First-principles data

cinnabar HgTe (space group P3121) by G0W0 with spin-orbit coupling → calculated band gap 0.94 eV; vs lab value: HgTe (phase not stated): band gap = 0.0 eV (zero-gap material)
Sm₂ErAu₃Sb₄ (space group I-42d, No. 122) by r²SCAN → volume 24.6 Å³/atom
Ba₂Cu₂ThS₅ (space group C2/m, No. 12) by r²SCAN → calculated band gap 1.10 eV; vs lab value: band gap = 1.86 eV (single crystal, single-crystal optical measurement)
TiNb₄S₄(001) surface (space group C2/m, No. 12), slab: large by RPBE → adsorption energy of H by RPBE 0.00 eV
NiRuSb₆ (space group Pn-3, No. 201) by r²SCAN → shear modulus 58 GPa, Young's modulus 144 GPa
Ba₂AlTaO₆ (space group Fm-3m, No. 225) by r²SCAN → electronic permittivity by r2SCAN 4.31
Be₂Zn₃Al₅As₅Te₅ (space group P-4, No. 81) by r²SCAN → bulk modulus 63 GPa
CsLaCu₂OI₄ (space group P2/m, No. 10) by GGA-PBEsol → formation energy -1.33 eV/atom
TaRu (space group P2/m, No. 10) by r²SCAN → bulk modulus 266 GPa
Cu₂GeO₃ (space group Pma2, No. 28) by r²SCAN → formation energy -1.05 eV/atom
Ge₂TeSe (space group P2₁/m, No. 11) by optB86b-vdW → net magnetic moment 0.00 μB/atom
Li₃B₄N₄ (space group Immm, No. 71) by r2SCAN+rVV10 → calculated band gap 0.00 eV
cristobalite-type BAsO4 (space group I-4) by HSE → calculated least direct gap 7.30 eV, calculated band gap with spin-orbit coupling 6.86 eV
Ba₃Ga₃Ge₂TaO₁₄ (space group P321, No. 150) by HSE → calculated least direct gap 5.36 eV
Cd₂RuCl₆(100) surface (space group Pnnm, No. 58) by r2SCAN+rVV10 → surface energy 0.47 J/m2
wurtzite-derived beta-CuGaO₂ by HSE → calculated least direct gap 1.31 eV, calculated band gap with spin-orbit coupling 1.30 eV; vs lab value: band gap = 1.47 eV (powder, diffuse reflectance absorption edge)